First-principles data

Task: estimate the DFT (PBEsol) result for MnFeCo3Ni3 (Pmm2) (on the lattice of MnFePd3Ni3).
Answer: net spin moment 1.64 μ_B/atom

Q: What does MACE-MPA-0 (machine-learned potential) give for tetragonal Ruddlesden-Popper Sr3Hf2O7 (I4/mmm)?
A: The atomic volume is 15.0 Å3/atom.

Q: What does DFT (r2SCAN) give for Ba2CaIrO6 (Fm-3m) (+1.6% uniaxial strain along [001]) (remark: not the ground state; doubtful)?
A: The density of states N(E) averaged over approximately E_F ± 0.2 eV is 0.924 states/eV per atom.

Q: What does DFT (PBEsol) give for CdHgS2 (Cm) (+1% uniaxial deformation along [100])?
A: The strain energy E_s is 0.342 meV/atom and the axial stress under uniaxial loading (tensile positive) is 0.484 GPa.

Q: What does HSEsol give for WMoSTe3 (P3m1) (-1% uniaxial deformation along [11-20])?
A: The calculated smallest direct gap is 1.268 eV.

Task: estimate the DFT (PBEsol) result for TaSiC2 (P63mc).
Answer: formation energy from the elements 0.09 eV per atom

Task: estimate the DFT (PBE) result for InAlGa2O6 (R3) (+3% uniaxial deformation along [1-100]).
Answer: electron effective mass m* 0.22 m₀

Task: estimate the MACE-MPA-0 (machine-learned potential) result for γ′-trinickel aluminide (Pm-3m) (ε = +2.4% along [001], all other strain components zero).
Answer: strain energy E_s 4.017 meV/atom and axial stress under uniaxial loading (tensile positive) 4.826 GPa

Q: What does revPBE+D3 give for 2H-zinc sulphide?
A: The formation energy from the elements is -0.93 eV per atom.
Experimentally, ZnS (phase not stated) has a formation enthalpy of -202.9 kJ/mol (298 K).

Task: estimate the DFT (PBE) result for HfTaFe4 (P6_3mc) ((0001) biaxial strain, ε = +1.5%).
Answer: density of states N(E) averaged over approximately E_F ± 0.4 eV 1.084 states/eV per atom, spin polarisation of the electronic states near the Fermi level -10.20 %, maximum spin magnetic moment on a single atom 1.818 Bohr magnetons and average in-plane normal stress (+ tensile, − compressive) 4.317 GPa

Task: estimate the DFT (PBEsol) result for In2ScAlN4 (Pm) ((100) biaxial strain, ε = +1%).
Answer: strain energy E_s 2.423 meV/atom and average in-plane normal stress (+ tensile, − compressive) 2.934 GPa

Task: estimate the rev-vdW-DF2 result for Mo4Te7S (Cm) ((001) biaxial strain, ε = +3%).
Answer: calculated energy band gap 0.58 eV

Q: What does DFT (PBE) give for Hf2RuNi (Immm)?
A: The density is 12.91 g/cm^3, the mean distance to the closest neighbouring atom is 2.762 Å, the lattice parameter a is 6.383 Å, the unit cell dimension b is 6.423 Å and the c is 12.97 Å.

Task: estimate the EAM (force field) result for FePd3Ni3Al (P-4m2).
Answer: single-crystal elastic constant C44 62.41 GPa

Task: estimate the HSE06@PBE result for InAl2N3 (P3m1).
Answer: calculated energy band gap 2.31 eV

Q: What does PBE+D3(BJ) give for silver aluminium telluride (Amm2)?
A: The atomic volume is 26.1 Å3/atom.
As measured, AgAlTe2 (I-42d) has a volume of 29.31 Å³/atom (diffraction).